Computed values

- high-temperature hexagonal barium aluminate: DFT-r2SCAN theoretical band gap 4.5 eV [experimental value: BaAl2O4 (P63): optical gap 6.5 eV (roughly, at 10 K, by ultraviolet excitation spectroscopy, on a powder)]
- ScNi4Al (P-6m2): DFT-r2SCAN theoretical band gap 0.0 eV
- CeNiP (P63/mmc): DFT-r2SCAN theoretical band gap 0.0 eV
- lithium fluoride (LiF) (P63/mmc): DFT-r2SCAN theoretical band gap 10.2 eV [experimental value: LiF (Fm-3m): band gap 13.6 eV (direct, at zone centre)]